{"compound": "Ga3AlSb4", "space_group": "Cm", "method": "DFT (PBEsol)", "remark": "doubtful: the gap is so narrow that the bands may be inverted", "hole effective mass (harmonic mean over directions) [m_0]": 0.045}
{"compound": "alpha-iron", "method": "DFT (PBE)", "density of states N(E) averaged over approximately EF ± 0.2 eV [states/eV per atom]": 0.962, "average electron speed at the Fermi level [10⁵ m/s]": 3.963, "DOS spin polarization near EF [%]": 47.85, "G_VRH [GPa]": 86.40, "aggregate Young's modulus Y (VRH) [GPa]": 225.6, "stiffness matrix element C11 [GPa]": 278.8, "measured": "shear modulus = 82.2 GPa (averaged from the elastic constants by Kröner's method, at room temperature, by resonant ultrasound spectroscopy, on a single crystal), Young's modulus = 205 GPa (polycrystal, mean of compiled measurements), C11 = 237 GPa (α, single crystal)"}
{"compound": "YSc2N3", "space_group": "P-3m1", "system": "[1-100] axis strained uniaxially by -0.8%", "method": "PET-OMAD-S+D3(BJ) (machine-learned potential)", "lowest ω_opt(Γ) (< 0 if imaginary) [cm-1]": 159.1}
{"compound": "MnAu2", "space_group": "I4/mmm", "system": "+1.5% biaxial strain in the (001) plane", "method": "AM05", "density of states N(E) averaged over approximately EF ± 0.2 eV [states/eV per atom]": 0.334, "average electron speed at the Fermi level [10⁵ m/s]": 7.639, "DOS spin polarization near EF [%]": -5.97, "maximum local spin moment [Bohr magnetons]": 3.760, "strain energy per atom [meV atom⁻¹]": 2.937, "average in-plane stress (σxx + σyy)/2 (tensile > 0) [GPa]": 2.185, "measured": "unstrained MnAu2 (tetragonal, I4/mmm): ordered moment = 3.04 μB (for Mn, 290 K)"}
{"compound": "Re3S4Se2", "system": "sheet", "method": "DFT (PBE)", "vacuum work function [eV]": 4.16}
{"compound": "Sc2PtCdZn2", "space_group": "Amm2", "method": "WC", "density of states N(E) averaged over approximately EF ± 0.4 eV [states/eV per atom]": 0.739}
{"compound": "Zn2Sn2GeO8", "space_group": "C2/m", "method": "TPSS", "electron effective mass [m_0]": 0.21}
{"compound": "HfTa2NbO8", "space_group": "Imm2", "system": "(100) in-plane biaxial strain of -0.8%", "method": "DFT (PBE)", "V/N [Å³ per atom]": 12.1}
{"compound": "TlTaSe4", "space_group": "P-6m2", "method": "r2SCAN+D3(BJ)", "calculated electronic band gap [eV]": 0.00}
{"compound": "In2AlP2As", "space_group": "P3m1", "system": "-3% biaxial strain in the (0001) plane", "method": "AM05", "hole effective mass (harmonic mean over directions) [m_0]": 0.163}
{"compound": "beta-Sn", "space_group": "I41/amd", "system": "-2% biaxial strain in the (001) plane", "method": "GFN1-xTB (tight binding)", "strain energy per atom [meV atom⁻¹]": 15.21, "average in-plane stress (σxx + σyy)/2 (tensile > 0) [GPa]": -5.901}
{"compound": "Ge3Si3N8", "space_group": "R-3m", "system": "[0001] axis strained uniaxially by +2.4%", "method": "DFT (PBEsol)", "calculated electronic band gap [eV]": 2.27}